Within DFT (PBEsol), the Fe-Co compound FeCo$_5$ [Cm, monoclinic] is found to have a volume of 10.5 Å³/atom. CuAlTe$_2$ (copper aluminum telluride) [P3m1, trigonal] (6 GPa) was studied in DFT (PBEsol), where its volume equals 24.8 Å³/atom. Within DFT (PBE), Zn$_2$Cd$_4$Se$_3$Te$_3$ [Cm, monoclinic] is found to have a volume of 30.7 Å³/atom. Within PET-OMat-S (machine-learned potential), Li$_2$FeO$_3$ (lithium iron oxide) [C2/m, monoclinic] (-2% (001) biaxial strain) is found to have a volume of 8.6 Å³/atom. Within r²SCAN+D4, wurtzite CdSe [P6$_3$mc, hexagonal] is found to have a volume of 28.6 Å³/atom. Measurements on it find a volume of 28.05 Å³/atom (diffraction). Within BLYP, LuTaO$_4$ (lutetium tantalum oxide) [P2/c, monoclinic] is found to have a volume of 13.1 Å³/atom. In experiments on it, the volume is 11.92 Å³/atom (diffraction). Within PET-OMAD-S+D3(BJ) (machine-learned potential), BaI2 [P-62m] is found to have a volume of 38.0 Å³/atom. As measured, BaI2 (Pnma) has a volume of 42.18 Å³/atom (diffraction). CaCu2Ge2 [I4/mmm] was studied in DFT (PBEsol), where its volume equals 16.9 Å³/atom.